1. TaWN in P31m: r²SCAN-L calculated band gap 0.00 eV
2. 1T-HfS$_{2}$: GW (G0W0 from r²SCAN) calculated band gap 2.05 eV; vs lab value: band gap 2.0 eV (1T layered)